Computed values

Ag3AsS4 (Pmn21), at 2 GPa
functional: HSE06
calculated band gap: 1.77 eV

monoclinic CuBS<sub>2</sub> (P2<sub>1</sub>), ε = +1.5% along [001], all other strain components zero
functional: PBEsol
calculated band gap: 0.90 eV
experimental value: CuBS2 (I-42d): optical gap 3.61 eV (at an unstated temperature, by diffuse reflectance, on a powder)

trigonal PdAu<sub>3</sub>Ga<sub>6</sub> (P3m1), under 16 GPa
functional: PBEsol
calculated band gap: 0.00 eV

tetragonal BeCdSi<sub>2</sub>As<sub>4</sub> (I-4)
functional: HSE12s
calculated band gap: 1.81 eV